CuAl2-type dimanganese boride / r2SCAN+D4 / mean atomic volume: 9.1 Å^3/atom; vs lab value: volume = 9.29 Å³/atom (diffraction)
Co2Al5 (space group P63/mmc) / GGA-PBE / mean atomic volume: 13.8 Å^3/atom; vs lab value: volume = 13.67 Å³/atom (diffraction)
B2 ScRh (space group Pm-3m) / revPBE / mean atomic volume: 17.1 Å^3/atom; vs lab value: volume = 16.45 Å³/atom (diffraction)
cubic cesium hexabromostannate(IV) / HSE / mean atomic volume: 38.5 Å^3/atom